Computed values

compound	space group	measured	method	high-frequency dielectric constant ε<sub>∞</sub> in the independent-particle approximation	polarization anisotropy of the absorption onset [eV]
rhombohedral Sb2Te3	R-3m	electronic permittivity = 32.5 (along c)	r2SCAN+D4 with independent particles and r2SCAN+D4's gap	39.24	0.03